Formula  Space group  Case  Theory  Result  measured
rhombohedral GaAlS<sub>3</sub>  R-3m, rhombohedral  (0001) face  HSE06, with the vacuum from r2SCAN+rVV10  HSE06 ionization potential of the most stable surface 7.90 eV  -
K2NaP  P63/mmc  (0001) surface  HSE06, with the vacuum from r2SCAN+rVV10  HSE06 ionization potential of the most stable surface 2.11 eV; HSE06 electron affinity 1.07 eV  -
β-Ga<sub>2</sub>O<sub>3</sub>  -  (100) face  HSE06, with the vacuum from r2SCAN+rVV10  HSE06 ionization potential of the most stable surface 8.06 eV; HSE06 electron affinity 3.82 eV  electron affinity = 4 eV (single crystal, (100) face, photoemission spectroscopy)
tetragonal AsOCl  P4/nmm, tetragonal  (001) face  HSE06, with the vacuum from r2SCAN+rVV10  HSE06 ionization potential of the most stable surface 8.33 eV; HSE06 electron affinity 5.69 eV  -
TlAlS2  C2/c  (100) surface  HSE06, with the vacuum from r2SCAN  HSE06 ionization potential of the most stable surface 6.59 eV; HSE06 electron affinity 3.72 eV  -
YSI  R-3m  (0001) surface  HSE06, with the vacuum from r2SCAN+rVV10  HSE06 ionization potential of the most stable surface 6.48 eV; HSE06 electron affinity 3.19 eV  -
K3Ag3As2  R-3m  (0001) surface  HSE06, with the vacuum from r2SCAN+rVV10  HSE06 ionization potential of the most stable surface 2.87 eV; HSE06 electron affinity 1.23 eV  -
orthorhombic GaOBr  Pmmn, orthorhombic  (001) face  HSE06, with the vacuum from r2SCAN+rVV10  HSE06 ionization potential of the most stable surface 7.51 eV; HSE06 electron affinity 3.63 eV  -
rhombohedral CaLu<sub>2</sub>Se<sub>4</sub>  R-3m, rhombohedral  (0001) face  HSE06, with the vacuum from r2SCAN+rVV10  HSE06 ionization potential of the most stable surface 7.14 eV; HSE06 electron affinity 4.80 eV  -
Pb2LaO3I  Pmma  (001) surface  HSE06, with the vacuum from r2SCAN+rVV10  HSE06 ionization potential of the most stable surface 4.74 eV; HSE06 electron affinity 1.63 eV  -
defect chalcopyrite CdGa<sub>2</sub>S<sub>4</sub>  -  (100) face  HSE06, with the vacuum from r2SCAN+rVV10  HSE06 ionization potential of the most stable surface 7.91 eV; HSE06 electron affinity 4.54 eV  -
tetragonal SrWS<sub>4</sub>  I-42m, tetragonal  (110) face  HSE06, with the vacuum from r2SCAN+rVV10  HSE06 ionization potential of the most stable surface 6.25 eV; HSE06 electron affinity 4.69 eV  -
defect chalcopyrite CdGa<sub>2</sub>Se<sub>4</sub>  I-4, tetragonal  (100) face  HSE06, with the vacuum from r2SCAN+rVV10  HSE06 ionization potential of the most stable surface 7.07 eV; HSE06 electron affinity 4.63 eV  -
anti-Ruddlesden–Popper Ca<sub>4</sub>Bi<sub>2</sub>O  -  (001) face  HSE06, with the vacuum from r2SCAN+rVV10  HSE06 ionization potential of the most stable surface 4.00 eV; HSE06 electron affinity 2.58 eV  -
orthorhombic SrGa<sub>2</sub>Se<sub>4</sub>  Cccm, orthorhombic  (011) face  HSE06, with the vacuum from r2SCAN+rVV10  HSE06 ionization potential of the most stable surface 6.51 eV; HSE06 electron affinity 3.76 eV  -
orthorhombic K<sub>4</sub>Li<sub>2</sub>BiSb  Pmma, orthorhombic  (100) face  HSE06, with the vacuum from r2SCAN+rVV10  HSE06 ionization potential of the most stable surface 1.94 eV; HSE06 electron affinity 0.90 eV  -